Simulation summary

| formula | symmetry | system | functional | remark | result | expt. |
|---|---|---|---|---|---|---|
| cubic tungsten(VI) oxide | - | -1.5% uniaxial strain along [110] | r2SCAN meta-GGA | - | strain-induced change in total energy 2.506 meV per atom; σ_uniaxial (tensile > 0) -3.674 GPa | - |
| CaS | F-43m | - | revPBE+D3(BJ) | - | static relative permittivity 6.1 | CaS (Fm-3m): static permittivity = 9.3 |
| half-Heusler TiNiSi | - | - | HSEsol | - | calculated direct gap E_g,dir 1.764 eV | - |
| rhombohedral ScGaO3 | R3c, no. 161 | - | GGA-PBE | - | calculated direct gap E_g,dir 3.543 eV | - |
| tetragonal TaNb3Co8 | P-4m2, no. 115 | -1% biaxial strain in the (001) plane | DFT-LDA | - | electronic DOS in a window of about ±0.4 eV centered on the Fermi energy 1.422 states/eV per atom; strain-induced change in total energy 3.376 meV per atom; mean in-plane stress σ_∥ (positive = tensile) -4.460 GPa | - |
| trigonal Cs4IrPtF12 | P-3m1, no. 164 | - | SevenNet-l3i5 (machine-learned potential) | - | lowest zone-centre optic mode frequency (negative when imaginary) 25.30 cm-1 | - |
| tetragonal Mo2AuGa | P4/mmm, no. 123 | - | revPBE | - | average volume per atom 16.1 Å³ per atom | - |
| pyrochlore Lu2Ti2O7 | Fd-3m | - | GGA-PBEsol | - | hole eff. mass (directional harmonic avg.) 1.151 m₀ | - |
| Ag5CuSn6 | P-3m1 | -1.5% biaxial strain in the (0001) plane | DFT-LDA | - | cell parameter a 4.179 angstrom; c 16.30 angstrom; theoretical density 8.858 g/cm^3; mean distance to the closest neighbouring atom 2.714 angstrom; minimum first-shell distance around Sn 2.671 angstrom; d_max from Sn to its first coordination shell 2.815 angstrom | - |
| In3Al4P3As4 | R3m | -0.8% uniaxial strain along [0001] | GGA-PBEsol | - | mean ε_trans 0.186 % | - |
| bcc aluminum | - | - | PET-MAD-S 1.6 (machine-learned potential) | doubtful: the cell is unstable against strain in DFT | elastic stiffness constant C11 55.80 GPa; elastic stiffness constant C12 96.65 GPa; elastic stiffness constant C44 54.14 GPa | - |
| Al2SeS | - | sheet, on the lattice of Ga2SeS | GGA-PBEsol | doubtful | electron affinity 4.10 eV | - |
| tetragonal AlInGa6As8 | I-42m, no. 121 | +0.5% uniaxial strain along [100] | DFT-LDA | - | hole eff. mass (directional harmonic avg.) 0.082 m₀; strain-induced change in total energy 0.119 meV per atom; σ_uniaxial (tensile > 0) 0.386 GPa | - |
| rhombohedral Y2GaAl2N5 | R3m, no. 160 | - | GGA-PBEsol | - | hole eff. mass (directional harmonic avg.) 1.977 m₀ | - |
| orthorhombic CrWB2 | Amm2, no. 38 | - | GGA-PBEsol | - | electronic DOS in a window of about ±0.2 eV centered on the Fermi energy 0.566 states/eV per atom; mean Fermi velocity ⟨v_F⟩ 4.191 10⁵ m/s | - |
| rhombohedral Mg3Zn4O7 | R3m, no. 160 | R3m order with 29% unlike pairs | SevenNet-l3i5 (machine-learned potential) | - | shear modulus (VRH average) 42.12 GPa; VRH-averaged elastic modulus E 113.5 GPa; elastic stiffness constant C11 200.5 GPa; elastic stiffness constant C12 95.17 GPa; elastic stiffness constant C13 77.93 GPa; elastic stiffness constant C33 214.8 GPa | - |
| ilmenite NiTiO3 | R-3 | +1.2% biaxial strain in the (0001) plane | GGA-PBE | - | average volume per atom 10.4 Å³ per atom | unstrained NiTiO3 (R-3): volume = 10.08 Å³/atom (diffraction) |
| rhombohedral ScAlN2 | R3m, no. 160 | - | GGA-PBEsol | - | calculated direct gap E_g,dir 3.118 eV | - |
| tetragonal Pb3SnTi2O9 | P4mm, no. 99 | -1% biaxial strain in the (001) plane | GGA-PBEsol | - | average volume per atom 13.0 Å³ per atom | - |
| rhombohedral Hf3Nb2N5 | R-3m, no. 166 | at 12 GPa | LDA (VWN) | - | electronic DOS in a window of about ±0.2 eV centered on the Fermi energy 0.332 states/eV per atom | - |
| hexagonal PtAu | P-6m2, no. 187 | +1.5% biaxial strain in the (0001) plane | r2SCAN meta-GGA | - | mean Fermi velocity ⟨v_F⟩ 7.405 10⁵ m/s; mean in-plane stress σ_∥ (positive = tensile) 4.357 GPa | - |
| tetragonal CSi3 | P-4m2, no. 115 | - | MACE-MPA-0 (machine-learned potential) | doubtful: it relaxed to a cell whose proportions differ from the given one's by over 8% | average volume per atom 14.4 Å³ per atom | - |
| orthorhombic palladium | Cmcm, no. 63 | - | SevenNet-l3i5 (machine-learned potential) | - | average volume per atom 16.3 Å³ per atom | Pd (Fm-3m): volume = 14.75 Å³/atom (diffraction) |
| Li5Fe2Ni5O12 | C2 | - | r2SCAN meta-GGA | - | maximum atom-resolved spin moment 4.030 μ_B | - |